Simulation summary

Hg4MgS5 [P3m1, No. 156] (-3% uniaxial strain along [1-100]) was studied in HSE06 hybrid DFT, where its calculated minimum direct band gap equals 0.680 eV.
Within HSE06 hybrid DFT, AsAu2Cs4P [Amm2, No. 38] (-2.4% uniaxial strain along [100]) is found to have a volume of 36.3 Å³ per atom.
Within DFT-LDA, rutile tungsten dioxide is found to have an enthalpy of formation of -2.37 eV atom⁻¹. In experiments on WO2 (P21/c), the formation enthalpy is -589.6 kJ/mol, or -2.037 eV/atom (298 K, Kubaschewski thermochemical tables).
C2H4S2 [Pna2_1, No. 33] was studied in rVV10, where its calculated minimum direct band gap equals 1.996 eV.
CoGeTi [P-62m, No. 189] was studied in PBEsol+SOC, where its N(E) within ~0.2 eV of EF equals 0.828 states/eV per atom and its maximum magnitude of the site-projected orbital moment equals 0.017 μ_B.
Co6NbNi3Ti2 [R3m, No. 160] was studied in r2SCAN meta-GGA, where its N(E) within ~0.4 eV of EF equals 0.939 states/eV per atom.
Within DFT-LDA, Cl6CsKNaY [F-43m, No. 216] is found to have an average electron effective mass of 0.80 m_0.
Ba3Bi2O7 [I4/mmm, No. 139] was studied in MACE-MPA-0 (machine-learned potential), where its volume equals 18.4 Å³ per atom.